Simulation summary

| crystal | symmetry | case | method | remark | result | measured |
|---|---|---|---|---|---|---|
| anatase TiO₂ | - | +2% uniaxial strain along [001], other dimensions held | rigid-ion Morse (force field) | - | lowest optical phonon at the zone centre (negative if imaginary) 236.9 cm⁻¹ | - |
| cubic SnBaO₃ | - | - | DFT-PBE | - | lowest optical phonon at the zone centre (negative if imaginary) 119.7 cm⁻¹ | - |
| CdHgSeTe | R3m | +3% biaxial strain in the (0001) plane, other dimensions held | PET-MAD-S 1.6 (machine-learned potential) | - | lowest optical phonon at the zone centre (negative if imaginary) 27.53 cm⁻¹ | - |
| Rh3Ge | Pm-3m | - | PET-OMat-S (machine-learned potential) | - | lowest optical phonon at the zone centre (negative if imaginary) 103.8 cm⁻¹ | - |
| alpha′-InAg₃ | - | - | PET-OMat-S (machine-learned potential) | - | lowest optical phonon at the zone centre (negative if imaginary) 84.55 cm⁻¹ | - |
| tetragonal Ni₂Si | I4/mmm, tetragonal | on the lattice of Pt2Si | DFT-PBE | - | lowest optical phonon at the zone centre (negative if imaginary) 113.0 cm⁻¹ | - |
| tetragonal LiO₄I | I4₁/a, tetragonal | - | SevenNet-0 (machine-learned potential) | - | lowest optical phonon at the zone centre (negative if imaginary) 46.65 cm⁻¹ | - |
| tetragonal SnZr₃Ba₄O₁₂ | P4/mmm, tetragonal | - | DFT-PBEsol | - | lowest optical phonon at the zone centre (negative if imaginary) 58.88 cm⁻¹ | - |
| MoSe₂ | - | free-standing 2D crystal, on the lattice of MoS2 | DFT-PBE | - | lowest optical phonon at the zone centre (negative if imaginary) 162.9 cm⁻¹ | - |
| tetragonal TiSrO₃ | - | -3% biaxial strain in the (001) plane | rigid-ion Morse (force field) | doubtful | lowest optical phonon at the zone centre (negative if imaginary) 173.8 cm⁻¹ | - |
| tetragonal SnTiSr₂O₆ | P4/mmm, tetragonal | - | DFT-PBEsol | - | lowest optical phonon at the zone centre (negative if imaginary) -190.6 cm⁻¹ | - |
| Zn2Al5 | C2/m | - | MACE-MPA-0 (machine-learned potential) | - | lowest optical phonon at the zone centre (negative if imaginary) 64.80 cm⁻¹ | - |
| rhombohedral AlInSe₃ | R32, rhombohedral | - | DFT-PBE | - | lowest optical phonon at the zone centre (negative if imaginary) 56.21 cm⁻¹ | - |
| anti-NiAs-type NbN | - | -1% uniaxial strain along [0001] | optB88-vdW | - | lowest optical phonon at the zone centre (negative if imaginary) 170.5 cm⁻¹ | - |
| CaF2 | Fm-3m | - | DFT (LDA) | - | lowest optical phonon at the zone centre (negative if imaginary) 279.1 cm⁻¹; mean electronic relative permittivity 2.363; long-wavelength refractive index (mean over directions) 1.537; birefringence (extraordinary less ordinary index) 0.000 | electronic permittivity = 2.05 (fluorite, 300 K, FT-IR reflectivity and transmittance with Lorentz fit), refractive index = 1.4338 (cubic, single crystal, at 589 nm, 298 K); CaF2 (Fm-3m): size of the birefringence = 0.0025 (evaporated film, from columnar microstructure, optic axis normal to film) |
| monoclinic InScO₃ | Cm, monoclinic | - | DFT-PBEsol | - | lowest optical phonon at the zone centre (negative if imaginary) 65.45 cm⁻¹; mean electronic relative permittivity 4.762; long-wavelength refractive index (mean over directions) 2.182 | - |
| rhombohedral Hg₃LiO₂ | R-3m, rhombohedral | - | DFT-PBEsol | - | lowest optical phonon at the zone centre (negative if imaginary) -202.5 cm⁻¹ | - |
| trigonal Sc₂YN₃ | P-3m1, trigonal | +1% uniaxial strain along [0001] | DFT-r2SCAN | - | lowest optical phonon at the zone centre (negative if imaginary) 144.8 cm⁻¹ | - |
| monoclinic InScY₂N₄ | P2/m, monoclinic | - | DFT-PBEsol | - | lowest optical phonon at the zone centre (negative if imaginary) 103.0 cm⁻¹ | - |
| marcasite-type RuSb₂ | - | +2.4% biaxial strain in the (001) plane, other dimensions held | DFT-PBE | - | lowest optical phonon at the zone centre (negative if imaginary) 82.78 cm⁻¹ | - |
| tetragonal Al₂GaAs₃ | I-4m2, tetragonal | +1% uniaxial strain along [001] | GFN1-xTB (tight binding) | - | lowest optical phonon at the zone centre (negative if imaginary) 59.08 cm⁻¹ | - |
| orthorhombic WZrO₅ | Amm2, orthorhombic | - | PET-OMAD-S (machine-learned potential) | - | lowest optical phonon at the zone centre (negative if imaginary) -117.9 cm⁻¹ | - |
| monoclinic InAg | C2/m, monoclinic | +3% biaxial strain in the (001) plane | DFT-r2SCAN | - | lowest optical phonon at the zone centre (negative if imaginary) 58.51 cm⁻¹ | - |
| rhombohedral CdMgS₂ | R-3m, rhombohedral | +0.75% biaxial strain in the (0001) plane | DFT-PBE | - | lowest optical phonon at the zone centre (negative if imaginary) 104.5 cm⁻¹; mean electronic relative permittivity 6.903; long-wavelength refractive index (mean over directions) 2.627 | - |
| tetragonal CrZrN₂ | P4/mmm, tetragonal | - | SevenNet-l3i5 (machine-learned potential) | - | lowest optical phonon at the zone centre (negative if imaginary) -182.0 cm⁻¹ | - |
| orthorhombic SiC | Fmmm, orthorhombic | - | PET-MAD-S 1.6 (machine-learned potential) | - | lowest optical phonon at the zone centre (negative if imaginary) 290.0 cm⁻¹ | - |
| antifluorite Li2Se | Fm-3m | +0.5% biaxial strain in the (110) plane | DFT-PBE | - | lowest optical phonon at the zone centre (negative if imaginary) 265.0 cm⁻¹; mean electronic relative permittivity 4.343; long-wavelength refractive index (mean over directions) 2.084 | - |
| tetragonal VZrC₂ | P4/mmm, tetragonal | - | DFT-PBEsol | - | lowest optical phonon at the zone centre (negative if imaginary) 154.5 cm⁻¹ | - |
| Sc2Fe17C3 | R-3m | - | PET-OMat-S (machine-learned potential) | - | lowest optical phonon at the zone centre (negative if imaginary) 115.6 cm⁻¹ | - |
| ReO3-type WO₃ | - | -3% uniaxial strain along [110], other dimensions held | DFT-r2SCAN | - | lowest optical phonon at the zone centre (negative if imaginary) -301.5 cm⁻¹ | - |
| trigonal CuAgCl₂ | P3m1, trigonal | -1.2% biaxial strain in the (0001) plane | DFT-PBE | - | lowest optical phonon at the zone centre (negative if imaginary) 25.59 cm⁻¹ | - |
| rhombohedral GeSe | R3m | +2% biaxial strain in the (0001) plane | DFT-PBEsol | - | lowest optical phonon at the zone centre (negative if imaginary) -30.30 cm⁻¹ | - |